First-principles data

compound, symmetry, functional, ΔH_f [eV/atom], observed
BiSb₃Te₆, #166, r2SCAN+D4, -0.17, -
Ge₂P₂Se₅, #164, HSE06+D3, -0.03, -
RbScCl₃ (rubidium scandium chloride), #194, r2SCAN+rVV10, -2.32, -
BaSeO4, I41/a, r²SCAN, -1.85, BaSeO4 (Pnma): formation enthalpy -1150 kJ/mol